Cu2HgSiS2TeSe (#1), biaxially strained by -1.5% in the (001) plane / HSE / calculated band gap Eg: 1.3 eV
CH4N2Se (#113), +3% (001) biaxial strain, out-of-plane dimension fixed / LDA (remark: doubtful: the result may have an error that comes from the set-up or the analysis) / effective mass of electrons: 2.00 m_0
AlBiS (#36), biaxially strained by -3% in the (001) plane / SOGGA / near-Fermi-level density of states (DOS, window half-width ≈ 0.2 eV): 0.134 states/eV per atom / mean in-plane stress (negative in compression): -3.281 GPa
Co5CuP (#123) / SevenNet-l3i5 (machine-learned potential) / bulk elastic modulus: 152 GPa
La2PdNiSb2 (#187) / HSE / enthalpy of formation: -1.2 eV/atom
MoIrNi (P21/m), -1% biaxial strain in the (001) plane / SOGGA / near-Fermi-level density of states (DOS, window half-width ≈ 0.2 eV): 0.755 states/eV per atom
CoNi5Al (#107) / r²SCAN / enthalpy of formation: -0.1 eV/atom
Sb (#12) / rVV10 / Voigt–Reuss–Hill shear modulus: 18.65 GPa / E_Hill: 47.33 GPa; vs expt.: Sb (A7, R-3m): shear modulus 20.7 GPa; Sb (R-3m): Young's modulus 77.9 GPa (as-cast)
Co9AgCu2 (#2), biaxially strained by -1% in the (001) plane / GGA-PBEsol / cell length a: 4.297 Å / b-axis length: 6.575 Å / c-axis length: 9.781 Å / mass per unit volume: 9.621 g/cm^3 / average nearest-neighbor distance: 2.424 Å / minimum first-shell coordination distance d_min of Ag: 2.523 Å
Ba3W2O9 (#166) / r²SCAN / bulk elastic modulus: 111 GPa
YB6 (#221), biaxially strained by -1% in the (110) plane / PET-OMat-S (machine-learned potential) / cell volume per atom: 10 A^3/atom
Li3In (I4/mmm) / HSE / bulk elastic modulus: 25 GPa
SnSi3O8 (#5) / LDA (remark: doubtful: it includes the strain energy of another functional's geometry) / enthalpy of formation: -2.7 eV/atom
β-AgAlO2, biaxially strained by +0.5% in the (001) plane / HSE / calculated band gap Eg: 2.4 eV; vs expt.: unstrained AgAlO2 (Pna21): band gap 2.83 eV
Sc2NiAlO6 (#146) / v2-sregTM / net magnetization: 0.1 μ_B/atom
Ti2NbNi3Cu3Al3 (#44), under an applied pressure of 20 GPa / HSE / cell volume per atom: 12 A^3/atom